Mg3Pd4Ga2 (P-3m1, trigonal) (+2.4% (0001) biaxial strain) was studied in hybrid DFT (HSE06), where its calculated band gap Eg equals 0.0 eV.

Sc3Cu2Hg (P4/mmm, tetragonal) was studied in BEEF-vdW, where its calculated band gap Eg equals 0.0 eV.

BaSrLaTaO6 (Cm, monoclinic) (-1.5% axial strain in the [001] direction) was studied in sX-LDA, where its calculated band gap Eg equals 4.9 eV.

CaTl2Se2O8 (R-3m, rhombohedral) (fixed SrTl2Se2O8 cell) was studied in HISS+SOC, where its calculated band gap Eg equals 5.6 eV.

C9Fe3O9Te2 (P-1, triclinic) was studied in B1WC, where its calculated band gap Eg equals 2.7 eV.

Within DFT (r2SCAN), MgZnSn2O6 (R3, rhombohedral) (fixed ZnCdSn2O6 cell) is found to have a calculated band gap Eg of 2.0 eV.

Ba3SeO6 (R-3) was studied in DD-r²SCANH, where its calculated band gap Eg equals 5.8 eV.

TiGe2 (I4/mmm) was studied in DFT (LDA), where its calculated band gap Eg equals 0.0 eV. In experiments on TiGe2 (Fddd), the band gap is 0 eV (metallic, no gap).

LuTeF (P-1, triclinic) (fixed InTeF cell) was studied in DD-RSH-CAM, where its calculated band gap Eg equals 3.1 eV.

Within B1WC, Cd2MoWO8 (I-4, tetragonal) is found to have a calculated band gap Eg of 4.0 eV.

C18H14O2Se2 (P-1, triclinic) (at p = 2 GPa) was studied in HSE06+D3(BJ), where its calculated band gap Eg equals 1.0 eV.

Sr2AgO2I (R-3m, rhombohedral) (fixed Sr2AgO2Br cell) was studied in hybrid DFT (HSE06), where its calculated band gap Eg equals 3.8 eV.

chalcopyrite AgInS2 (I-42d) (+2.25% biaxial strain in the (001) plane, other dimensions held) was studied in hybrid DFT (HSE06), where its calculated band gap Eg equals 1.5 eV. In experiments on unstrained AgInS2 (chalcopyrite, I-42d), the band gap is 1.87 eV (direct).

Within DFT (r2SCAN), Ru5RhPt2 (P3m1, trigonal) (+0.75% axial strain in the [11-20] direction) is found to have a calculated band gap Eg of 0.0 eV.

Within r²SCAN+D3(BJ), Mo10B4AsP (I422, tetragonal) (+1% axial strain in the [100] direction) is found to have a calculated band gap Eg of 0.0 eV.

Within r²SCAN+D3(BJ), KNaZnCdSbP (P3m1, trigonal) is found to have a calculated band gap Eg of 0.6 eV.

Within DFT (LDA), WV2S2Se4 (P3m1, trigonal) (NM calculation) is found to have a calculated band gap Eg of 0.0 eV.

NbSn2S5Se (P3m1, trigonal) (-2.25% axial strain in the [11-20] direction) was studied in hybrid DFT (HSE06), where its calculated band gap Eg equals 0.0 eV.

Within EV93, Pb3CdSe2Te2 (R-3m, rhombohedral) is found to have a calculated band gap Eg of 0.8 eV.

A15 V3Pt (Pm-3n, cubic) (at p = 4.5 GPa) was studied in DFT-PBEsol, where its calculated band gap Eg equals 0.0 eV. In experiments on V3Pt (Pm-3n) at ambient pressure, the band gap is 0 eV (a metal, no gap).

Within mTASK, Cd4MgHgSe4Te2 (Pmm2, orthorhombic) (at p = 3 GPa) is found to have a calculated band gap Eg of 1.7 eV.

Within HSE12, InSnO3 (P-31m, trigonal) (-1.6% (0001) biaxial strain) is found to have a calculated band gap Eg of 2.7 eV.

ZrS3 (P21/m) (-0.75% uniaxial strain along [001]) was studied in SCAN0, where its calculated band gap Eg equals 2.9 eV. In the lab, unstrained ZrS3 (P21/m) shows a band gap of 2.0 eV (roughly, at an unstated temperature).

Within B1WC, MgBi2O6 (P-421m, tetragonal) (remark: doubtful) is found to have a calculated band gap Eg of 0.3 eV. As measured, MgBi2O6 (trirutile, P42/mnm) has a band gap of 1.66 eV (powder, UV-Vis diffuse reflectance).